Calculations on Pb2TiGeO6 (I4mm) (temperature: 300, bands: hse06, carriers: holes, doping: 19) with AMSET (r2SCAN's bands fitted to HSE06's, with spin-orbit coupling) yield a μh (AMSET, 300 K) of 35 cm2/V·s, a hole mobility μh at 300 K along the second-highest-mobility axis (AMSET) of 44 cm2/V·s, a relative contribution of polar optical phonons to hole scattering in the pure crystal at 300 K of 77 %, a 1/τ_POP (holes, pure crystal, 300 K) of 63.8 per ps, a μh (p = 10¹⁹ cm⁻³, 300 K, AMSET) of 59 cm2/V·s and an AMSET electrical conductivity at 300 K for a hole concentration of 10¹⁹ cm⁻³ of 94 S/cm. Calculations on ε-FeSi-type NiSi with r²SCAN yield a hyperbolic window width ΔE of 0.00 eV, a metric chroma (C*) of 3, a perceptual lightness L* of 79, an a* (+ red, − green) of 1, a colour coordinate b* of 3 and a plasma energy (minimum over polarisation directions) of 2.93 eV. Calculations on LiBaSb (P6_3/mmc) with r2SCAN+rVV10 yield a volumetric mass density of 4.66 g/cc, a ΔE vs. competing phases of -70 meV per atom and a crystal binding energy relative to isolated atoms of 3.36 eV per atom. Calculations on LaOS (C2/m) with r2SCAN+rVV10 yield a volumetric mass density of 5.42 g/cc and a crystal binding energy relative to isolated atoms of 6.30 eV per atom. With r2SCAN+rVV10 with independent particles and HSE06's gap, we obtain for ScGa2Cl4F (P4/mmm) a high-frequency dielectric constant ε∞ in the independent-particle approximation of 4.06, a reciprocal dispersive power of 16.3, a spread in the absorption edge across light polarizations of 0.75 eV and an abs. coeff. (589 nm) of 0.00 per μm. Calculations on GaGeSe (P-3m1) with r2SCAN+rVV10 yield a hole effective mass in the heaviest direction of 7.28 m₀, a VB1–VB2 splitting at the VBM of 0.00 eV, a minimum energy separation to the next conduction band for states near the CBM of 1.06 eV, a minimum VB1–VB2 splitting over states near the VBM of 0.00 eV, an abs(Ec↑ − Ec↓) of 0.00 eV and a magnitude of the exchange splitting of the valence band edge of 0.00 eV. Calculations on Cs2AgMoCl6 (Fm-3m) with HSE06 yield a site magnetic moment (max.) of 2.10 μB, a magnetization of 0.00 T and an energy advantage of parallel spin alignment over the best alternative arrangement of -2 meV per magnetic atom. Calculations on Th2SbN2 (I4/mmm) with r2SCAN+rVV10 yield a volume of 22 Å³/atom. In the lab, it shows a volume of 22.25 Å³/atom (diffraction).